{"formula": "simple cubic bismuth", "xc": "r2SCAN", "density of states within about 0.2 eV of the Fermi level [states/eV per atom]": 0.514, "mean Fermi velocity [10⁵ m/s]": 17.80}
{"formula": "NiTe (nickel(II) telluride)", "sg": "P63/mmc, no. 194", "case": "on the lattice of CrTe", "xc": "PBE", "density of states within about 0.2 eV of the Fermi level [states/eV per atom]": 0.883, "largest spin moment on one atom [μB]": 0.000}
{"formula": "Co1 Pt1", "sg": "Pm-3m, no. 221", "xc": "r2SCAN", "density of states within about 0.2 eV of the Fermi level [states/eV per atom]": 0.772, "mean Fermi velocity [10⁵ m/s]": 4.396, "spin polarisation near the Fermi level [%]": -77.22, "largest spin moment on one atom [μB]": 2.214, "experimental value": "Co1 Pt1 (CuAuI type, P4/mmm): ordered moment 1.6 μB (for Co, atomically ordered)"}
{"formula": "Hf1 N5 Nb2 V2", "sg": "I4mm, no. 107", "xc": "PBE", "density of states within about 0.2 eV of the Fermi level [states/eV per atom]": 0.576}
{"formula": "η-AuSn4", "sg": "Ccce, no. 68", "xc": "r2SCAN", "density of states within about 0.2 eV of the Fermi level [states/eV per atom]": 0.405}
{"formula": "CsCl-type ScMg", "xc": "SCAN", "density of states within about 0.2 eV of the Fermi level [states/eV per atom]": 1.087, "mean Fermi velocity [10⁵ m/s]": 3.648}
{"formula": "SiSeI2", "sg": "C2/m", "xc": "rev-vdW-DF2", "density of states within about 0.2 eV of the Fermi level [states/eV per atom]": 0.428}
{"formula": "CaSi2 (calcium disilicide)", "sg": "P6/mmm, no. 191", "case": "on the lattice of BaSi2", "xc": "PBEsol", "density of states within about 0.2 eV of the Fermi level [states/eV per atom]": 0.541, "elastic constant C11 [GPa]": 38.79, "elastic constant C12 [GPa]": 68.67, "elastic constant C13 [GPa]": 7.68, "elastic constant C33 [GPa]": 25.72, "elastic constant C44 [GPa]": 10.05}
{"formula": "MoC (molybdenum monocarbide)", "sg": "P63/mmc, no. 194", "case": "on the lattice of MoN", "xc": "LDA", "density of states within about 0.2 eV of the Fermi level [states/eV per atom]": 0.367, "mean Fermi velocity [10⁵ m/s]": 3.963}
{"formula": "Ge2 Ta1 Zr1", "sg": "Pmm2, no. 25", "xc": "LDA", "density of states within about 0.2 eV of the Fermi level [states/eV per atom]": 0.459, "mean Fermi velocity [10⁵ m/s]": 5.877}
{"formula": "Ge1 Si1 V1", "sg": "Fdd2, no. 43", "xc": "PBEsol", "density of states within about 0.2 eV of the Fermi level [states/eV per atom]": 0.609}
{"formula": "Hf1 N2 Ta1", "sg": "P-6m2, no. 187", "xc": "r2SCAN", "density of states within about 0.2 eV of the Fermi level [states/eV per atom]": 0.327}
{"formula": "Co1 Hf2 Pd2 Si4", "sg": "Imm2, no. 44", "xc": "PBE", "density of states within about 0.2 eV of the Fermi level [states/eV per atom]": 0.517}
{"formula": "CrBiMoSb3", "sg": "Pm", "case": "+2.4% uniaxial strain along [100], other dimensions held", "xc": "PW91", "density of states within about 0.2 eV of the Fermi level [states/eV per atom]": 0.423, "spin polarisation near the Fermi level [%]": -27.28, "largest spin moment on one atom [μB]": 3.633}
{"formula": "As2 Ce1 In2", "sg": "P-3m1, no. 164", "xc": "PBE", "remark": "doubtful", "density of states within about 0.2 eV of the Fermi level [states/eV per atom]": 1.698}
{"formula": "B1 Co1 Fe1", "sg": "Ima2, no. 46", "case": "-1% biaxial strain in the (001) plane", "xc": "PBE", "density of states within about 0.2 eV of the Fermi level [states/eV per atom]": 0.679, "spin polarisation near the Fermi level [%]": -21.03, "largest spin moment on one atom [μB]": 2.091, "energy relative to the unstrained cell [meV/atom]": 2.891, "mean in-plane stress, positive in tension [GPa]": -4.509}
{"formula": "Cu (copper)", "sg": "Fm-3m, no. 225", "xc": "PBE", "density of states within about 0.2 eV of the Fermi level [states/eV per atom]": 0.293, "mean Fermi velocity [10⁵ m/s]": 11.25, "shear modulus (Hill average) [GPa]": 59.07, "Young's modulus (Hill average) [GPa]": 156.9, "elastic constant C11 [GPa]": 193.4, "elastic constant C12 [GPa]": 131.0, "experimental value": "shear modulus 46 GPa (fcc), Young's modulus 117 GPa (bulk material), C11 166.1 GPa (single crystal), C12 121.4 GPa (cubic, single crystal, 298 K)"}
{"formula": "C1 Ge1 Sn1 Ta1", "sg": "Pmm2, no. 25", "xc": "AM05", "density of states within about 0.2 eV of the Fermi level [states/eV per atom]": 0.499, "mean Fermi velocity [10⁵ m/s]": 4.774}
{"formula": "beta-MnO2", "sg": "P42/mnm", "case": "+0.75% uniaxial strain along [110]", "xc": "PBEsol", "density of states within about 0.2 eV of the Fermi level [states/eV per atom]": 0.247, "largest spin moment on one atom [μB]": 2.163, "energy relative to the unstrained cell [meV/atom]": 0.725, "uniaxial stress, positive in tension [GPa]": 3.460, "experimental value": "unstrained MnO2 (P42/mnm): ordered moment 2.34 μB (for Mn)"}
{"formula": "Co1 Si2 Ti1 Zr1", "sg": "I-4m2, no. 119", "xc": "PW91", "density of states within about 0.2 eV of the Fermi level [states/eV per atom]": 0.877, "spin polarisation near the Fermi level [%]": 39.57, "largest spin moment on one atom [μB]": 0.737}
{"formula": "S3 Se1 W1 Zr1", "sg": "P3m1, no. 156", "case": "at 4 GPa", "xc": "GFN1-xTB (tight binding)", "density of states within about 0.2 eV of the Fermi level [states/eV per atom]": 0.453}
{"formula": "L12 Pt3Fe", "sg": "Pm-3m", "xc": "PBE", "remark": "not the ground state", "density of states within about 0.2 eV of the Fermi level [states/eV per atom]": 1.097, "spin polarisation near the Fermi level [%]": -35.44, "largest spin moment on one atom [μB]": 3.206, "experimental value": "ordered moment 3.3 μB (Cu3Au type, for Fe, 0 K, saturation moment)"}
{"formula": "Co3 Ni3 Pt1 W1", "sg": "P-4m2, no. 115", "xc": "r2SCAN", "density of states within about 0.2 eV of the Fermi level [states/eV per atom]": 0.776, "spin polarisation near the Fermi level [%]": -46.23, "largest spin moment on one atom [μB]": 1.475}
{"formula": "C4 Hf2 W1 Zr1", "sg": "C2/m, no. 12", "case": "-1.5% biaxial strain in the (100) plane, other dimensions held", "xc": "r2SCAN", "density of states within about 0.2 eV of the Fermi level [states/eV per atom]": 0.272, "energy relative to the unstrained cell [meV/atom]": 11.89, "mean in-plane stress, positive in tension [GPa]": -10.90}